Simulation summary

Q: What does RPA@r2SCAN give for Ta2NbSiC4 (P3m1)?
A: The ΔE_f is 0.03 eV per atom.

Task: estimate the M06-SX result for FeK2GeTe4 (I-42m) (+0.5% uniaxial strain along [001]).
Answer: net magnetic moment μ 0.50 μB/atom

Task: estimate the DFT-PBEsol result for Lu2NS (R3m).
Answer: mean ρ_0 × λ over crystal directions 17.55 10⁻¹⁶ Ω m², basal-plane resistivity scaling figure of merit (ρ_0λ) 13.33 10⁻¹⁶ Ω m², ρλ figure of merit for c-axis transport 47.84 10⁻¹⁶ Ω m², Hill-averaged Poisson ratio 0.214, isotropic aggregate V_P 5.066 km/s and v_t (polycrystal) 3.054 km/s

Q: What does r2SCAN+D3(BJ)-ATM give for ScGaInAsS3 (Cm) (remark: doubtful)?
A: The hole effective mass (harmonic mean over directions) is 0.516 m0.

Q: What does DFT-HSE06 give for IrAgLi2Cl6 (P-3m1)?
A: The D_calc is 2.927 g/cm^3, the nearest-neighbor distance averaged over all atoms is 2.380 angstrom, the lattice parameter a is 7.025 angstrom, the cell length c is 6.989 angstrom and the mean distance between the lithium site and the 9 closest atoms is 3.472 angstrom.

Task: estimate the DFT-r2SCAN result for B33 TiNi (Cmcm) (-0.5% biaxial strain in the (001) plane).
Answer: lattice parameter a 2.883 angstrom, length of lattice vector b 9.327 angstrom, cell length c 4.002 angstrom, D_calc 6.577 g/cm^3, nearest-neighbor distance averaged over all atoms 2.524 angstrom and min. Ni–1NN distance 2.524 angstrom
As measured, unstrained TiNi (austenite, Pm-3m) has a density of 6.45 g/cm³ (typical value for wire).

Task: estimate the LMBJ result for WCd2MgO6 (R3) (remark: doubtful).
Answer: electron effective mass 1.72 m0

Q: What does DFT-PBEsol give for TiCaN2 (Pmmn)?
A: The mean atomic volume is 13.1 A^3/atom.
In experiments on it, the volume is 13.41 Å³/atom (293 K, diffraction).

Task: estimate the DFT-PBEsol result for AuSn (R-3m).
Answer: mean density of states in a window of roughly ±0.2 eV centred on E_F 0.413 states/eV per atom, avg. Fermi velocity v_F 13.53 10⁵ m/s, VRH shear modulus G 15.72 GPa, E_VRH 43.91 GPa, energy relative to the P63/mmc phase 57.30 meV atom⁻¹ and Hill-averaged Poisson ratio 0.397
As measured, AuSn (δ, P63/mmc) has a Young's modulus of 71 GPa (bulk specimen, resonance) and a Poisson's ratio of 0.3 (polycrystal, resonance).

Q: What does DFT-HSE06 give for Rb4HCl3 (Cmmm) (at 2 GPa)?
A: The calculated E_g is 5.07 eV.

Task: estimate the DFT-r2SCAN result for AuNi (P4/nmm) (at 6 GPa).
Answer: ΔV/V -3.403 %

Task: estimate the BLYP+SOC result for PdPtFe2 (P4/mmm) (+2.4% biaxial strain in the (001) plane).
Answer: calculated E_g 0.00 eV

Q: What does DFT-HSE06 give for CdSnPAs (I212121) (-1% biaxial strain in the (100) plane)?
A: The calculated E_g is 0.75 eV.

Task: estimate the DFT-r2SCAN result for CdLaAsO (P4/nmm).
Answer: electron effective mass 0.23 m0

Q: What does DFT-HSE06 give for Ni2IrRuSi8 (P4/mmm)?
A: The bulk modulus K is 178 GPa.

Task: estimate the EV93 result for GaAsSe4 (P-42c).
Answer: electron effective mass 1.00 m0

Q: What does HISS give for In2LiAuO4 (P-6m2) (at 4 GPa)?
A: The wavenumber of the lowest-lying optical phonon at the Brillouin zone centre (negative if imaginary) is -139.7 cm^-1.

Task: estimate the DFT-HSE06 result for Zn4Se2STe (Pm).
Answer: ΔE_f -0.79 eV per atom

Task: estimate the DFT-r2SCAN result for Au2SrBa3O4Br2 (Cm) (on the lattice of Ba3SrAu2O4I2) (remark: without LO-TO splitting).
Answer: top zone-centre optical mode 570 cm^-1

Q: What does DFT (LDA) give for selenium (C2/m) (at 1 GPa)?
A: The mean density of states in a window of roughly ±0.2 eV centred on E_F is 0.572 states/eV per atom and the avg. Fermi velocity v_F is 6.301 10⁵ m/s.

Q: What does DFT-PBEsol give for Li3H3I2ClBr3 (Cm)?
A: The ΔE_f is -0.94 eV per atom.

Task: estimate the WC result for CuHfSc4 (P4/mmm).
Answer: mean atomic volume 21.0 A^3/atom

Task: estimate the DFT-PBEsol result for cadmium(II) oxide (F-43m).
Answer: mean atomic volume 16.3 A^3/atom
Experimentally, CdO (Fm-3m) has a volume of 12.95 Å³/atom (diffraction).

Task: estimate the DFT (LDA) result for AgBaS2 (P4/mmm).
Answer: mean density of states in a window of roughly ±0.4 eV centred on E_F 0.368 states/eV per atom

Task: estimate the DFT-HSE06 result for SiGe7 (P-4m2) (at 2 GPa).
Answer: wavenumber of the lowest-lying optical phonon at the Brillouin zone centre (negative if imaginary) 74.58 cm^-1

Task: estimate the DFT-r2SCAN result for Pt4Mn (I4/m) (remark: not the ground state).
Answer: mean atomic volume 15.2 A^3/atom

Task: estimate the DFT-PBEsol result for AlV3Nb2 (R-3m) (remark: without LO-TO splitting).
Answer: top zone-centre optical mode 457 cm^-1

Q: What does r2SCAN+D3(BJ)-ATM give for TiCsO6Cl (P312)?
A: The calculated smallest direct gap is 1.912 eV.

Task: estimate the r2SCAN+D4 result for AgRbH2I4 (I222).
Answer: mean atomic volume 33.7 A^3/atom

Task: estimate the r2SCAN+D3(BJ) result for yttrium sulfide fluoride (Pnma) (-1% biaxial strain in the (001) plane).
Answer: static ε_r 11.0

Q: What does AM05 give for SnCdLi2TeSe3 (Cm) (remark: doubtful: it includes the strain energy of another functional's geometry)?
A: The ΔE_f is -0.69 eV per atom.

Task: estimate the DFT-HSE06 result for InAlN2 (R3m) (+3% biaxial strain in the (10-10) plane, other dimensions held).
Answer: calculated E_g 1.56 eV
When Al0.5In0.5N (alloy, wurtzite, P63mc) is measured, the optical gap is 2.56 eV (film, sputtered on sapphire, degenerate n-type 10^20-10^21 cm-3, Burstein-Moss shifted).